{"compound": "Ta3NbO6", "space_group": "P-1", "method": "SevenNet-l3i5+D3(BJ) (machine-learned potential)", "volume [Å³ per atom]": 13.7}
{"compound": "Cd8TeSe4S3", "space_group": "P3m1", "method": "Stillinger-Weber (force field)", "volume [Å³ per atom]": 27.3}
{"compound": "Ba4CaZn", "space_group": "P4/mmm", "method": "DFT (PBEsol)", "volume [Å³ per atom]": 46.1}
{"compound": "Sr3PtAl2InSn2", "space_group": "Amm2", "method": "MACE-MPA-0 (machine-learned potential)", "volume [Å³ per atom]": 26.6}
{"compound": "BaCaP2", "space_group": "P-6m2", "method": "hybrid DFT (HSE06)", "volume [Å³ per atom]": 29.0}
{"compound": "CrCo5Ga4", "space_group": "P4/mmm", "method": "DFT (PBEsol)", "volume [Å³ per atom]": 11.4}
{"compound": "Fr4HgAsP", "space_group": "P21/m", "method": "DFT (r2SCAN)", "volume [Å³ per atom]": 48.8}
{"compound": "BaTlAs", "space_group": "P3m1", "method": "r²SCAN+D4", "volume [Å³ per atom]": 33.4}
{"compound": "CsTiSe2", "space_group": "C2/c", "method": "SevenNet-0 (machine-learned potential)", "volume [Å³ per atom]": 37.5}
{"compound": "Ag8Ga", "space_group": "I4/mmm", "method": "DFT (PBEsol)", "volume [Å³ per atom]": 16.5}
{"compound": "La12PdAuIn4", "space_group": "P-62m", "method": "r²SCAN+SOC", "volume [Å³ per atom]": 32.0}
{"compound": "TaMoRuCoRh4", "space_group": "Amm2", "method": "hybrid DFT (HSE06)", "volume [Å³ per atom]": 13.6}
{"compound": "TiHg", "space_group": "P4/mmm", "method": "DFT (r2SCAN)", "volume [Å³ per atom]": 18.6, "measured": "volume 18.29 Å³/atom (diffraction)"}
{"compound": "FeCoN2", "space_group": "P-4m2", "method": "TM", "volume [Å³ per atom]": 9.3}
{"compound": "Ca2Pd2Al4SiGe", "space_group": "Amm2", "method": "DFT (r2SCAN)", "volume [Å³ per atom]": 18.7}
{"compound": "In5Al", "space_group": "Cmmm", "method": "DFT (PBEsol)", "volume [Å³ per atom]": 24.2}
{"compound": "RuPd5GeSi2", "space_group": "Amm2", "method": "PET-OMAD-S (machine-learned potential)", "volume [Å³ per atom]": 14.2}
{"compound": "Ba4IrS6", "space_group": "R-3c", "method": "AM05", "volume [Å³ per atom]": 26.6}
{"compound": "YAuIn", "space_group": "P-62m", "method": "DFT (PBEsol)", "volume [Å³ per atom]": 22.2, "measured": "volume 22.24 Å³/atom (diffraction)"}
{"compound": "rock-salt GeSe", "method": "r²SCAN+rVV10", "volume [Å³ per atom]": 21.7, "measured": "GeSe (Pnma): volume 22.57 Å³/atom (diffraction)"}
{"compound": "Sr4Pb4S4TeSe3", "space_group": "R3m", "method": "DFT (PBEsol)", "volume [Å³ per atom]": 28.4}
{"compound": "Nb3Ru3GeSi2", "space_group": "P-62m", "method": "DFT (PBEsol)", "volume [Å³ per atom]": 14.8}
{"compound": "Al5P2As2Sb", "space_group": "Cm", "method": "DFT (PBEsol)", "volume [Å³ per atom]": 22.9}
{"compound": "LaRh2SiP", "space_group": "I4mm", "method": "SOGGA", "volume [Å³ per atom]": 16.4}